Computed values

At the hybrid DFT (HSE06) level, TiSO5 [No. 62] (under +1.5% shear between [100] and [001]) shows a calculated energy band gap of 3.62 eV.
At the GW (G₀W₀@PBE) level, Ta2O5 [No. 65] (under biaxial strain of +1% in the (001) plane) shows a calculated energy band gap of 3.37 eV. In the lab, unstrained Ta2O5 (phase not stated) shows a band gap of 4.0 eV (approximate).
At the DFT (PBEsol) level, cubic Mg2Si (remark: doubtful: the gap is so narrow that the bands may be crossed or inverted) shows a calculated energy band gap of 0.11 eV. Experiment gives it a band gap of 0.78 eV (optical indirect gap).
At the r2SCAN+rVV10 level, SrMnF4 [No. 140] (lattice fixed to that of CaMnF4) shows a calculated energy band gap of 3.20 eV.
At the DFT (PBEsol) level, TiMoGe2Si2 [C2] (+1.2% biaxial strain in the (100) plane) shows a calculated energy band gap of 0.00 eV.
At the GW (G₀W₀@PBE) level, ScGaN2 [Pmmn] shows a calculated energy band gap of 2.61 eV.
According to HSE06@PBE, rutile-type ZrO2 [P42/mnm] (-0.5% biaxial strain in the (001) plane) has a calculated energy band gap of 5.63 eV. Experimentally, unstrained ZrO2 (phase not stated) has a band gap of 5.6 eV (nominal reported gap).
According to optB88-vdW, Ni2P2S3Se3 [R3] has a calculated energy band gap of 0.47 eV.
According to DFT (r2SCAN), marcasite-type RuAs2 [Pnnm] has a calculated energy band gap of 0.58 eV. In experiments on RuAs2 (Pnnm), the band gap is 0.8 eV (powder, 300 K, optical reflectance).
At the HSE06@PBE level, rock-salt MgSe [No. 225] shows a calculated energy band gap of 2.73 eV. In the lab, MgSe (zinc blende, F-43m) shows a band gap of 4.05 eV (300 K).
According to HSEsol, YScInN3 [No. 156] (under +1.2% shear between [11-20] and [0001]) has a calculated energy band gap of 2.17 eV.
At the PBE0 level, KBiTi2O6 [P4/mmm] shows a calculated energy band gap of 4.03 eV. As measured, K0.5Bi0.5TiO3 (alloy, P4mm) has an optical gap of 3.01 eV (ceramic, direct, UV-visible).
According to HSE03, InGa2As3 [P63mc] has a calculated energy band gap of 0.52 eV.
According to GW (G₀W₀@LDA), HfO2 [P42/nmc] (+0.5% biaxial strain in the (001) plane) has a calculated energy band gap of 6.44 eV. Measurements on unstrained HfO2 (phase not stated) find a band gap of 6.0 eV.
At the HSE06@PBE level, MgZnO2 [No. 156] (-3.6% (0001) biaxial strain, out-of-plane dimension fixed) shows a calculated energy band gap of 3.24 eV. In the lab, MgZnO2 (alloy, P63mc) shows a band gap of 4.5 eV (film).
At the DFT (LDA) level, HfZrN2 [No. 123] (ε_[110] = -1%, uniaxial) shows a calculated energy band gap of 0.00 eV.
According to DFT (PBEsol), an isolated sheet of In2Sb2SeS2Te3 has a calculated energy band gap of 0.00 eV.
According to PBE0@PBE, Ba2YNbO6 [No. 225] has a calculated energy band gap of 5.52 eV. Measurements on it find a band gap of 3.8 eV (powder, diffuse reflectance).
At the DFT (PBE) level, HfZrSe4 [No. 12] (under +2.25% shear between [010] and [001]) (remark: doubtful: the gap is so narrow that the bands may be crossed or inverted) shows a calculated energy band gap of 0.08 eV.
According to DFT (PBEsol), R-Nb2O5 has a calculated energy band gap of 2.16 eV. When Nb2O5 (U3O8 type) is measured, the band gap is 3.3 eV.
At the hybrid DFT (HSE06) level, In5AlSb6 [No. 156] shows a calculated energy band gap of 0.62 eV.
At the DFT (r2SCAN) level, fcc Pt (at a pressure of 15 GPa) shows a calculated energy band gap of 0.00 eV. When Pt (Fm-3m) at ambient pressure is measured, the band gap is 0 eV (a metal, no gap).
At the rev-vdW-DF2 level, RbNb2O5 [No. 65] (under biaxial strain of -2.25% in the (001) plane) shows a calculated energy band gap of 0.00 eV.
At the LAK level, VMoN2 [No. 156] shows a calculated energy band gap of 0.00 eV.
At the HSE06@PBE level, Al4P3As [No. 121] (under biaxial strain of +1% in the (001) plane) shows a calculated energy band gap of 2.09 eV.
At the DFT (PBEsol) level, CdZnS2 [No. 156] (P3m1 ordering, 25% unlike pairs) shows a calculated energy band gap of 1.28 eV.
According to DFT (PBEsol), In2GaN3 [Cmc21] has a calculated energy band gap of 0.30 eV.
According to B3LYP, SrAl2ZrO6 [No. 155] (lattice fixed to that of BaAl2ZrO6) has a calculated energy band gap of 5.29 eV.
At the DFT (r2SCAN) level, KLaSiS4 [No. 11] shows a calculated energy band gap of 3.07 eV.
At the HSE06@PBE level, 8H-ZnS [P63mc] (-3% biaxial strain in the (0001) plane) shows a calculated energy band gap of 3.42 eV. Experimentally, unstrained ZnS (8H, P63mc) has a band gap of 3.83 eV.
According to DFT (PBE), η2-AlCu (ε_[001] = +4.5%, uniaxial) has a calculated energy band gap of 0.00 eV. Experimentally, unstrained AlCu (C2/m) has a band gap of 0 eV (metallic, no gap).
According to RPBE+SOC, AgAl3 [No. 123] (lattice fixed to that of CuAl3) has a calculated energy band gap of 0.00 eV.